Computed values

Formula & Space group & Case & Functional & Remark & Result & expt. \\
\hline
Pt5Cu7 & C2/m & - & PET-OMat-S (machine-learned potential) & - & incompressibility 180 GPa & - \\
Ta5GaSi2 & I4/mcm & neutral V_Ta (4-fold site), 32-atom host supercell & optB88-vdW & - & N(E) within ~0.4 eV of EF 0.417 states/eV per atom & - \\
Ba2UCoO6 & Fm-3m & - & PBEsol & doubtful & N(E) within ~0.4 eV of EF 0.498 states/eV per atom; spin polarization ratio near the Fermi energy -63.11 % & - \\
Hg3S2Se & Cmc21 & (010) face, thickness t = 10.9 Å & HSE06 & - & E_vac − E_CBM 4.7 eV & - \\
Co20Al3B6 & Fm-3m & Br_B, 1-in-6 replacement & HSE06 & doubtful: it includes the strain energy of another functional's geometry & substitution energy E_sub 3.7 eV & - \\
ZrCoGa & P-62m & - & PBEsol & - & unit-cell parameter a 6.878 Å; lattice parameter c 3.309 Å; crystal density 8.079 g cm⁻³; mean distance to the closest neighbouring atom 2.549 Å; mean nearest-neighbour (NN) distance of cobalt for a coordination number of 6 2.563 Å & - \\
orthorhombic platinum silicide & - & Ga_Si, Ga doping level: 25% & LDA & - & N(E) within ~0.4 eV of EF 0.223 states/eV per atom & - \\
Cd2HgTe3 & Cmc21 & (110) face, thickness t = 13.8 Å & TASK & - & E_vac − E_CBM 3.6 eV & - \\
Ga8TaTe7 & C2/m & pair in the close arrangement & r²SCAN+D3(BJ) & - & d_min(Ta–Ta) 2.658 Å & - \\
IrRhNi2Al4 & - & (11-20) slab, slab thickness ca. 8 Å, Miller indices {110} in the underlying cubic lattice, Co substitution at the outermost Al positions & r2SCAN & - & vacuum work function 4.9 eV & - \\
YScAg4 & Cmmm & (100) surface, 10.2 Å film & r²SCAN+rVV10 & - & γ_surf 1.3 J/m2 & - \\
Ba4SbTe2Br & I4/mmm & - & HISS & doubtful & me* 0.37 m_0 & - \\
GaAl4As4Sb & Cm & - & HSE06 & - & hole effective mass mh* harmonically averaged over directions 0.271 m_0 & - \\
CaNb11Au4 & Cc & pair in the far arrangement & r2SCAN & - & d_min(Ca–Ca) 4.911 Å & - \\
Sr2PtI & P21/m & - & HSE06 & - & calculated band gap Eg 0.0 eV & - \\
ordered PbSe0.5Te0.5 & Pmn21 & (100) face, thickness t = 4.5 Å & HSE06 & - & calculated smallest valence-to-conduction band gap at the same k-point 1.900 eV & bulk PbSe0.5Te0.5 (alloy, Fm-3m): band gap 0.3 eV (300 K, optical gap) \\